DFT results

Calculations on a sheet of W2Mo2S5Se3 (+3.6% uniaxial strain in its plane, at right angles to a shortest lattice vector, other dimensions held) with DFT-r2SCAN yield a mean distance to the nearest neighbour of 2.446 Å, a height between the outermost atoms of 3.265 Å, a shortest distance from Se to its first shell of neighbours of 2.526 Å and a longest distance from Se to its first shell of neighbours of 2.567 Å.
With DFT-PBEsol, we obtain for a nanosheet of Hf1 S2 Se2 Zr1 (-1.5% biaxial strain in its plane) an ionization energy of 5.74 eV.
With DFT-PBEsol, we obtain for the indium aluminum arsenide InAl₂As₃ [C222, orthorhombic] a formation energy of -0.35 eV/atom.
Calculations on the indium aluminum antimonide In₂AlSb₃ [I4̄m2, tetragonal] with PET-MAD-S 1.6 (machine-learned potential) yield an elastic constant C44 of 30.14 GPa, a Poisson's ratio (Hill average) of 0.287, a Vickers hardness (empirical estimate) of 3.408 GPa, a longitudinal speed of sound in a polycrystal of 3.808 km/s, a transverse speed of sound in a polycrystal of 2.081 km/s and an elastic Debye temperature of 215.4 K.
With SevenNet-0 (machine-learned potential), we obtain for zinc blende AlP a Vickers hardness (empirical estimate) of 4.632 GPa, a longitudinal speed of sound in a polycrystal of 7.415 km/s, a transverse speed of sound in a polycrystal of 3.645 km/s and an elastic Debye temperature of 442.8 K. In experiments on it, the microindentation hardness is 5.5 GPa and the Debye temperature is 687 K (300 K).
Calculations on rock-salt SiC [Fm-3m] with GFN1-xTB (tight binding) yield a Poisson's ratio (Hill average) of 0.169, a longitudinal speed of sound in a polycrystal of 11.90 km/s, a transverse speed of sound in a polycrystal of 7.508 km/s and an elastic Debye temperature of 1172 K. Measurements on SiC (3C, F-43m) find a Debye temperature of 1200 K. Measurements on SiC (phase not stated) find a transverse speed of sound of 7.27 km/s (approximate). Measurements on SiC (α, P63mc) find a longitudinal speed of sound of 12.06 km/s (ceramic, 1% voids, 3.177 g/cm3). Measurements on SiC (α, wurtzite, P63mc) find a Poisson's ratio of 0.16.
With DFT-PBE, we obtain for Au5Ag2 [R-3m] (+1.5% biaxial strain in the (0001) plane) a volume of 18.1 Å³/atom.
Calculations on the hafnium zirconium oxide HfZrO₄ [Cmmm, orthorhombic] with DFT (LDA) yield a theoretical smallest direct gap of 3.674 eV.
Calculations on the sodium antimonide NaSb [P4/mmm, tetragonal] with PET-MAD-S 1.6 (machine-learned potential) yield a lowest optical phonon at the zone centre (negative if imaginary) of 119.5 cm⁻¹.
Calculations on the Y-Co-Al compound Y₂CoAl₈ [P4/mmm, tetragonal] with SevenNet-0 (machine-learned potential) yield an elastic constant C44 of 31.36 GPa, a Poisson's ratio (Hill average) of 0.319, a longitudinal speed of sound in a polycrystal of 5.673 km/s, a transverse speed of sound in a polycrystal of 2.927 km/s and an elastic Debye temperature of 372.3 K.
With PET-OMat-S (machine-learned potential), we obtain for InAlN2 [P3m1] (+2% biaxial strain in the (0001) plane) (remark: without LO-TO splitting) a highest zone-center phonon frequency of 678 cm-1.
With TPSS, we obtain for PtNiSi [P3m1] (remark: doubtful: it includes the strain energy of another functional's geometry) a formation energy of -0.51 eV/atom.
Calculations on Cd2 Pb1 S1 Se2 [P3̄m1, trigonal] (+3.6% biaxial strain in the (0001) plane) with WC yield a volume of 24.4 Å³/atom.
Calculations on the niobium tungsten molybdenum sulfide NbWMo₂S₈ [Pmm2, orthorhombic] (at 3 GPa) with DFT-PBEsol yield a theoretical band gap of 0.00 eV.
Calculations on the Ti-Cu compound TiCu [P3m1, trigonal] with EAM (force field) yield a shear modulus (Hill average) of 31.68 GPa, a Young's modulus (Hill average) of 86.39 GPa, an elastic constant C11 of 140.1 GPa, an elastic constant C12 of 96.48 GPa, an elastic constant C13 of 72.38 GPa and an elastic constant C33 of 189.2 GPa. Measurements on TiCu (amorphous) find a Young's modulus of 96.7 GPa (293 K).
Calculations on Al3 As2 Sb1 [P3m1, trigonal] (+0.75% uniaxial strain along [0001]) with DFT-PBEsol yield a lattice constant a of 4.124 Å, a lattice constant c of 10.21 Å, a density of 3.891 g/cm³, a mean distance to the nearest neighbour of 2.499 Å, a shortest distance from As to its first shell of neighbours of 2.470 Å and a longest distance from As to its first shell of neighbours of 2.506 Å.
Calculations on Ga1 In1 P1 Sb1 [R3m, rhombohedral] with DFT-PBEsol yield a volume of 26.9 Å³/atom.
With PBE+U, we obtain for Cr2 Ni1 O10 S2 [P1̄, triclinic] a lattice constant a of 5.014 Å, a lattice constant b of 6.252 Å and a lattice constant c of 6.389 Å.
With DFT-PBE, we obtain for TiPdSi [F222] (on the lattice of TiGeSi) a density of states within about 0.2 eV of the Fermi level of 0.754 states/eV per atom.
With DFT-r2SCAN, we obtain for MgZn4O5 [P63mc] a mean electron effective mass of 0.24 m_e.
Calculations on O6 Se2 Ti1 [P2₁/c, monoclinic] with PBE0 yield a theoretical smallest direct gap of 4.700 eV.
Calculations on the Dy-Fe-Co compound DyFeCo₄ [P6̄m2, hexagonal] (-0.5% biaxial strain in the (0001) plane) with SevenNet-l3i5 (machine-learned potential) yield an energy relative to the unstrained cell of 0.415 meV/atom and a mean in-plane stress, positive in tension of -0.955 GPa.
With DFT-PBEsol, we obtain for PbBi2Te4 [I-4m2] (at 1.5 GPa) a lattice constant a of 6.200 Å, a lattice constant c of 12.32 Å, a density of 7.966 g/cm³, a mean distance to the nearest neighbour of 3.074 Å, a shortest distance from Te to its first shell of neighbours of 3.039 Å and a longest distance from Te to its first shell of neighbours of 3.125 Å. When PbBi2Te4 (trigonal, R-3m) at ambient pressure is measured, the density is 7.92 g/cm³.
Calculations on Ga2 Ge2 O5 [P3̄m1, trigonal] with r2SCAN+rVV10 yield a theoretical band gap of 0.80 eV.
With PBE+D3(BJ), we obtain for S3 Se1 Sn2 [Pmc2₁, orthorhombic] (-1.2% uniaxial strain along [010]) an energy relative to the unstrained cell of 1.249 meV/atom and a uniaxial stress, positive in tension of -1.353 GPa.
Calculations on PdNi4Si10 [Immm] with PET-OMat-S (machine-learned potential) yield a bulk modulus of 144 GPa.
With DFT-PBE, we obtain for cubic SrZrO3 [Pm-3m] a volume of 14.6 Å³/atom. In experiments on SrZrO3 (Pnma), the volume is 13.79 Å³/atom (diffraction).
With PET-MAD-S 1.6 (machine-learned potential), we obtain for HfTaAlC [P-3m1] (-2.4% uniaxial strain along [0001]) an energy relative to the unstrained cell of 7.690 meV/atom and a uniaxial stress, positive in tension of -6.441 GPa.
With DFT-PBE, we obtain for Fe1 Ge5 Pr2 Si1 [C2/m, monoclinic] a volume of 20.4 Å³/atom.
With DFT-PBEsol, we obtain for LaTi2BiO6 [R32] (+0.8% biaxial strain in the (0001) plane) a theoretical band gap of 0.00 eV.
With GLLB-SC, we obtain for the hafnium chloride HfCl₄ [P2/c, monoclinic] a theoretical band gap of 6.37 eV.
Calculations on Ag1 Ga1 O1 S1 [P3m1, trigonal] (at 5 GPa) with DFT-PBE (remark: doubtful) yield a mean Fermi velocity of 2.905 10⁵ m/s.